r2SCAN meta-GGA predicts that Na2S2O8 [P-1] has an atomic volume of 13.4 Å^3/atom. In the lab, it shows a volume of 12.66 Å³/atom (150 K, diffraction).

r2SCAN meta-GGA gives Li<sub>3</sub>B<sub>7</sub>O<sub>12</sub> [P-1] an atomic volume of 9.4 Å^3/atom. In the lab, it shows a volume of 9.35 Å³/atom (diffraction).

r2SCAN meta-GGA gives hafnium diantimonide [I4/mcm] an atomic volume of 23.9 Å^3/atom. When HfSb2 (Pnnm) is measured, the volume is 24.00 Å³/atom (diffraction).

GGA-PBEsol predicts that PdV<sub>2</sub> [P4/nmm] has an atomic volume of 13.5 Å^3/atom.

r²SCAN+rVV10 gives K2GaAs2 [Pnma] an atomic volume of 29.4 Å^3/atom. When K2GaAs2 (P21/c) is measured, the volume is 31.43 Å³/atom (diffraction).

r2SCAN meta-GGA gives SnLiF<sub>3</sub> [R3m] an atomic volume of 13.4 Å^3/atom.

HSE06+D3 gives ordered In<sub>0.25</sub>Ga<sub>0.75</sub>Te [R3m] an atomic volume of 29.9 Å^3/atom.

r2SCAN meta-GGA predicts that silver tetrachloropalladate(II) [P4/mmm] has an atomic volume of 22.6 Å^3/atom. In the lab, Ag2PdCl4 (Cmce) shows a volume of 23.43 Å³/atom (diffraction).

r2SCAN meta-GGA gives ZnRaPF [P4/nmm] an atomic volume of 21.6 Å^3/atom.

r2SCAN meta-GGA gives Tc<sub>4</sub>ZrSc [F-43m] an atomic volume of 16.9 Å^3/atom.

r2SCAN meta-GGA predicts that ReGaBi<sub>2</sub>O<sub>8</sub> [Amm2] has an atomic volume of 16.1 Å^3/atom.

r2SCAN meta-GGA gives tetragonal sodium metatantalate an atomic volume of 11.9 Å^3/atom. As measured, NaTaO3 (Pnma) has a volume of 12.54 Å³/atom (diffraction).